Lattice constant c, by material and method

EuIrAl4Si2 (P4/mmm)
- calculated, GGA-PBEsol: 8.179 Å
- experiment: 8.269 Å (295 K, diffraction)

TbCuAs2 (P4/nmm)
- calculated, GGA-PBEsol: 9.516 Å
- experiment: 9.901 Å (powder X-ray diffraction)
- experiment: 9.867 Å (ZrCuSi2 type, 11 K, high-resolution neutron powder diffraction)

RbBe2BO3F2 (R32)
- calculated, GGA-PBEsol: 19.81 Å
- calculated, GGA-PBE: 20.52 Å
- calculated, r²SCAN: 19.74 Å
- experiment: 19.758 Å (R32, single crystal, X-ray diffraction)
- experiment: 19.82 Å (293 K, diffraction)

SrCr2As2 (I4/mmm)
- calculated, GGA-PBE: 13.1 Å
- experiment: 13.05 Å

Cs4PbI6 (R-3c)
- calculated, GGA-PBE: 18.62 Å
- experiment: 18.3 Å (powder X-ray diffraction)
- experiment: 18.311 Å (trigonal zero-dimensional halide, powder, 298 K, hexagonal setting, synchrotron XRD)

CuRhO2 (R-3m)
- calculated, GGA-PBEsol: 14.34 Å
- experiment: 17.165 Å (CsCl2I type)
- experiment: 17.094 Å (powder X-ray diffraction at room temperature)
- experiment: 17.09 Å

YNi2Si2 (I4/mmm)
- calculated, GGA-PBEsol: 9.449 Å
- calculated, r²SCAN: 9.488 Å
- calculated, GGA-PBE: 9.552 Å
- experiment: 9.55 Å (diffraction)
- experiment: 9.544 Å (powder X-ray diffraction)
- experiment: 9.568 Å (powder, X-ray diffraction)

KTe3O6F (R-3)
- calculated, r²SCAN: 14.11 Å
- experiment: 13.774 Å (diffraction)

BaGe3 (P63/mmc)
- calculated, GGA-PBEsol: 5.074 Å
- experiment: 5.03 Å (293 K, powder XRD)

CdCl2-type NiCl2
- calculated, HSE: 19.89 Å
- calculated, GGA-PBEsol: 18.02 Å
- calculated, GGA-PBE: 20.01 Å
- experiment: 17.36 Å (C19)
- experiment: 17.41 Å
- experiment: 17.335 Å (CdCl2 type)

LaPd2B2C (I4/mmm)
- calculated, r²SCAN: 10.3 Å
- experiment: 10.24 Å (polycrystal, powder X-ray diffraction)

NiCuSb2 (P-3m1)
- calculated, GGA-PBE: 5.149 Å
- calculated, r²SCAN: 5.108 Å
- calculated, GGA-PBEsol: 5.054 Å
- experiment: 5.138 Å (diffraction)
- experiment: 5.134 Å (300 K, synchrotron powder XRD)

CaIn2As2 (P63/mmc)
- calculated, r²SCAN: 17.81 Å
- calculated, GGA-PBE: 17.88 Å
- experiment: 17.726 Å (hexagonal EuIn2P2 type, single crystal, 200 K, single-crystal X-ray diffraction)

TlCrS2 (R3m)
- calculated, GGA-PBE: 24.16 Å
- experiment: 21.92 Å

Ce2SeF4 (R-3m)
- calculated, GGA-PBEsol: 22.73 Å
- experiment: 23.09 Å (X-ray diffraction)

Nb4VSe8 (P63/mmc)
- calculated, r²SCAN: 12.82 Å
- calculated, GGA-PBEsol: 12.57 Å
- experiment: 12.66 Å (Co1/4NbSe2 type, powder)